formula; space group; system; theory; remark; result; lab value
rocksaline MgN2W; -; -; r2SCAN+rVV10; -; volume 10 Å³/atom; -
smithite (AgAsS2); -; -; r2SCAN+rVV10; -; volume 23 Å³/atom; volume = 20.81 Å³/atom (diffraction)
orthorhombic ordered Zn2Ga0.5Al0.5AsSe2; #21; -; DFT (r2SCAN); -; bulk modulus 66 GPa; -
TaNb; P4/nmm; -; DFT (r2SCAN); -; formation energy 0.0 eV/atom; -
trigonal AgAs2Cr2S4; #156; -; DFT (r2SCAN); -; volume 19 Å³/atom; -
orthorhombic SnSr; #63; -; DFT (r2SCAN); -; volume 35 Å³/atom; volume = 34.25 Å³/atom (diffraction)
rhombohedral Bi3KSr7Te3; #146; -; r2SCAN+rVV10; -; "shear modulus 19 GPa; Young's modulus 48 GPa"; -
tetragonal AgCuTi2; #129; -; DFT (r2SCAN); -; magnetic moment 0.0 μB/atom; -
triclinic AuLi12Nb3O48Te8Zr4; #1; -; r2SCANh; -; magnetic moment 0.0 μB/atom; -
NbWC2; P63/mmc; -; DFT (r2SCAN); -; volume 11 Å³/atom; -
trigonal KLa2Te3(10-12); #164; -; r2SCAN+rVV10; -; work function 3.1 eV; -
triclinic Hf7O16Pd; #1; -; DFT (r2SCAN); -; magnetic moment 0.0 μB/atom; -
NaC; Immm; -; r2SCAN+rVV10; -; "mean surface energy of the equilibrium shape 0.36 J/m²; share of the equilibrium shape on its main form of face 66 %; flatness of the equilibrium shape 4.67; elongation of the equilibrium shape 1.01; sphericity of the equilibrium shape 0.64; formation energy of a 5 nm particle 0.124 eV per atom"; -
Th2ZrO6; P-3m1; (0001) surface; DFT (r2SCAN); -; ionization potential 6.0 eV; -
tetragonal Ba3Cu4O8Y; #123; -; DFT (r2SCAN); the magnetic order is undecided; magnetic moment 0.0 μB/atom; -
hexagonal GaN2Zr3; #194; -; DFT (r2SCAN); -; volume 15 Å³/atom; -